Computed values

Compound, Space group, Case, Method, Remark, Result, lab value
tetragonal ordered Rb2S0.5Se0.5, "P4/mmm, no. 123", -, DFT (r2SCAN), without LO-TO splitting, maximum zone-center phonon frequency (no LO-TO splitting) 159 cm^-1, -
tetragonal Zn3WN4, "I-42m, no. 121", under biaxial strain of -2% in the (100) plane, hybrid DFT (HSE06), -, calculated band-gap energy 3.20 eV, "unstrained Zn3WN4 (Pmn21): band gap 4.0 eV (powder, diffuse reflectance)"
ZnGa2Te4, P-42m, -, DFT (LDA), without LO-TO splitting, maximum zone-center phonon frequency (no LO-TO splitting) 230 cm^-1, -
α-CO, -, under 1 GPa, r2SCAN+D3(BJ), -, calculated direct band gap 6.220 eV, -
orthorhombic AgAuCuVTe4, "P222, no. 16", -, DFT-PBEsol, -, minimum optical phonon frequency ω_min at the Γ point (imaginary modes negative) 38.58 cm^-1, -
CV2, P-3m1, +1.2% uniaxial strain along [11-20], MS-B86bl, -, volume 10.8 Å^3/atom, unstrained CV2 (Pbcn): volume 10.99 Å³/atom (diffraction)
rock-salt LaO, Fm-3m, +1.5% biaxial strain in the (001) plane, rVV10, -, density of states within about 0.2 eV of the Fermi energy 0.562 states/eV per atom; mean Fermi speed 6.398 10⁵ m/s; strain energy per atom 6.002 meV atom⁻¹; half-trace of the in-plane stress tensor (compression negative) 3.690 GPa, -
Pb2SnS3, Immm, -, DFT (r2SCAN), -, volume 26.0 Å^3/atom, -
trigonal ordered PbSi0.25Ge0.75, "P3m1, no. 156", under biaxial strain of -2.25% in the (10-10) plane, hybrid DFT (HSE06), -, volume 30.2 Å^3/atom, -
hexagonal ZnTe, "P6_422, no. 181", "uniaxially strained by +2.25% along [0001], zero transverse strain", hybrid DFT (HSE06), -, calculated band-gap energy 1.30 eV, unstrained ZnTe (F-43m): band gap 2.26 eV (298 K)
triclinic ordered Al0.5In0.5GaS2Se, "P1, no. 1", [010] axis strained uniaxially by +2.4%, MACE-MPA-0 (machine-learned potential), -, strain energy per atom 1.748 meV atom⁻¹; uniaxial stress (tension positive) 0.927 GPa, -
LaBiO2I2, P4mm, -, DFT-PBEsol, -, "n_avg (long-wavelength limit, mean over directions) 2.548", -
rhombohedral Ge3Si11, "R3m, no. 160", [1-100] axis strained uniaxially by +2.4%, PET-OMat-S (machine-learned potential), -, strain energy per atom 5.430 meV atom⁻¹; uniaxial stress (tension positive) 3.446 GPa, -
orthorhombic Sr2AgMg, "Amm2, no. 38", in the Sr2AgZn lattice, BEEF-vdW, -, density of states within about 0.2 eV of the Fermi energy 0.753 states/eV per atom; mean Fermi speed 4.163 10⁵ m/s, -
InN, -, -, CAM-B3LYP, -, calculated direct band gap 3.473 eV, "band gap 0.7 eV (300 K, direct)"
orthorhombic Al3As2Sb, "Imm2, no. 44", under biaxial strain of +3% in the (010) plane, M08-HX, -, calculated direct band gap 3.850 eV, -
hexagonal Sc2Se, "P6_3/mmc, no. 194", -, WC, -, density of states within about 0.2 eV of the Fermi energy 1.787 states/eV per atom, -
CsCdGaCl6, P312, on the lattice of CsPbGaCl6, DFT (r2SCAN), without LO-TO splitting, maximum zone-center phonon frequency (no LO-TO splitting) 265 cm^-1, -
orthorhombic Ag2CdHfS2Te2, "Fmm2, no. 42", -, hybrid DFT (HSE06), without LO-TO splitting, maximum zone-center phonon frequency (no LO-TO splitting) 343 cm^-1, -
Al4SeS3, Cm, on the lattice of Ga4SeS3, M06-SX, -, calculated band-gap energy 2.01 eV, -
MgHgZn2TeSe3, Cm, -, DFT (r2SCAN), -, mean separation ⟨d⟩ between selenium and its 4 closest neighbors 2.555 Å; mean separation ⟨d⟩ between tellurium and its 4 closest neighbors 2.701 Å, -
rhombohedral BaPdZnAl, "R3m, no. 160", -, DFT-PBEsol, -, E_form -0.47 eV per atom, -
Ba3Mg3SbAs2H3, R3, -, DFT (r2SCAN), -, calculated direct band gap 2.546 eV, -
hexagonal Os2B3, "P6_3/mmc, no. 194", -, hybrid DFT (HSE06), -, E_form -0.32 eV per atom, -